Computed values

Experiment gives unstrained C (diamond, Fd-3m) an electron mass of 0.386 m_e (single crystal, conductivity, time-resolved cyclotron resonance). With GFN1-xTB (tight binding), we obtain for diamond (carbon) (+0.8% uniaxial strain along [001]) a mean electron effective mass of 0.37 electron masses.
With r²SCAN+D4, we obtain for ordered KI₀.₂₅Cl₀.₇₅ (Pm-3m, #221) a transverse speed of sound in a polycrystal of 1.981 km/s and an elastic Debye temperature of 201.2 K.
Calculations on hexagonal trilithium phosphide (+1.5% biaxial strain in the (11-20) plane, other dimensions held) with DFT (PBEsol) yield a hole mass (harmonic mean over directions) of 0.599 m_e, an energy relative to the unstrained cell of 2.091 meV/atom and a mean in-plane stress, positive in tension of 1.494 GPa.
With DFT (PBEsol), we obtain for ordered In₀.₅Al₀.₅P (P-4m2, #115) (-0.8% uniaxial strain along [110]) a bulk modulus of 77 GPa.
Experiment gives unstrained CdS (P63mc) an electron mass of 0.2 m_e (300 K). Calculations on zincblende cadmium monosulfide (-1.2% biaxial strain in the (001) plane) with PBEsol+D3 yield a mean electron effective mass of 0.13 electron masses.
With DFT (LDA), we obtain for CsLaS₂ (R-3m, #166) (remark: doubtful) a hole mass (harmonic mean over directions) of 0.856 m_e.
Experiment gives SnO2 (P42/mnm) a volume of 11.92 Å³/atom (diffraction). With MACE-MPA-0 (machine-learned potential), we obtain for tin(IV) oxide (Cc, #9) a volume of 23.1 Å³ per atom.
In the lab, MgCuSn (F-43m) shows a volume of 20.09 Å³/atom (diffraction). Calculations on half-Heusler MgCuSn with DFT (PBEsol) yield a volume of 19.4 Å³ per atom.
With DFT (PBEsol), we obtain for ScYAl2N4 (R3m) a bulk modulus of 212 GPa.
Calculations on Cu₃Rh (Pm-3m, #221) with DFT (PBEsol) yield a density of states within about 0.4 eV of the Fermi level of 0.764 states/eV per atom, a highest zone-centre vibration of the computed cell of 260.6 cm⁻¹ and an energy of mixing from Rh and Cu in the Fm-3m structure of 56.78 meV/atom.
Calculations on ordered Sc₀.₅In₀.₅N (R3m, #160) with DFT (PBE) yield a hole mass (harmonic mean over directions) of 0.928 m_e, a shear modulus (Hill average) of 46.64 GPa, a Young's modulus (Hill average) of 125.2 GPa, an elastic constant C11 of 219.7 GPa and an elastic constant C12 of 103.5 GPa.
With DFT (PBEsol), we obtain for IrCu (Pmmn, #59) a volume of 13.0 Å³ per atom.
Calculations on hexagonal tungsten monocarbide (P-6m2, #187) with DFT (LDA) yield a density of states within about 0.2 eV of the Fermi level of 0.150 states/eV per atom, a Drude plasma energy (mean over directions) of 3.438 eV, a Drude plasma energy (in the basal plane) of 3.501 eV, a Drude plasma energy (along c) of 3.309 eV, a resistivity times mean free path, ρλ (mean over directions) of 23.62 10⁻¹⁶ Ω m² and a resistivity times mean free path, ρλ (in the basal plane) of 22.24 10⁻¹⁶ Ω m².
With r²SCAN+rVV10, we obtain for AlB2-type yttrium diboride a density of states within about 0.4 eV of the Fermi level of 0.291 states/eV per atom.
Calculations on TiNbB (P3m1, #156) with DFT (r2SCAN) yield a formation energy of -0.29 eV per atom.
Calculations on RuOs₃Si₄ (Im-3m, #229) with DFT (PBEsol) yield a formation energy of -0.49 eV per atom.